First-principles data

Mo4S5SeTe2 [Cm], sheet, 1 layer | r2SCAN+D3(BJ) | cleavage energy: 0.43 J m⁻²
fcc Y [Fm-3m, cubic] | optB88-vdW | atomic volume: 31.4 Å³/atom; vs lab value: Y (P63/mmc): volume = 33.79 Å³/atom (diffraction)